Simulation summary

Crystal & Space group & experiment & Method & Remark & Formation enthalpy [eV atom⁻¹] \\
\hline
B2 CuTi & - & CuTi (P4/nmm): formation enthalpy -22.25 kJ/mol (calorimetry) & PBEsol & - & -0.05 \\
orthorhombic CsPbBr$_3$ & Pnma, No. 62 & - & LDA & - & -1.62 \\
C42F28 & P-1 & - & r2SCAN+D3(BJ) & - & -0.72 \\
cubic ZrRuFeSn & F$\bar{4}$3m, No. 216 & - & PBEsol & - & -0.43 \\
orthorhombic Cu$_2$CdSiSe$_4$ & Pmn2$_1$, No. 31 & - & r2SCAN & - & -0.48 \\
orthorhombic Rh$_2$CoAl$_3$ & Cmmm, No. 65 & - & BEEF-vdW & doubtful: it includes the strain energy of another functional's geometry & -0.90 \\
GaVSe4 & P-1 & - & PET-OMat-S (machine-learned potential) & - & -0.41 \\
ZrFe2Sb & P63/mmc & - & PBEsol & not the ground state & -0.26 \\
Na2ScRuO6 & Fm-3m & - & LDA & - & -2.06 \\
rhombohedral W$_5$Al$_2$C$_3$ & R$\bar{3}$m, No. 166 & - & rVV10+SOC & doubtful: it includes the strain energy of another functional's geometry & 0.17 \\
cubic SrPbGe$_2$O$_6$ & Fm$\bar{3}$m, No. 225 & - & SevenNet-0 (machine-learned potential) & - & -1.79 \\
tetragonal CsRb$_2$ReO$_4$ & P$\bar{4}$2c, No. 112 & - & r2SCAN & - & -1.81 \\